Calculated properties

Task: estimate the MACE-MPA-0+D3(BJ) (machine-learned potential) result for half-Heusler ScAuSn in F-43m, cubic.
Answer: atomic volume 22.3 Å³/atom
Experiment gives ScAuSn (F-43m) a volume of 22.04 Å³/atom (diffraction).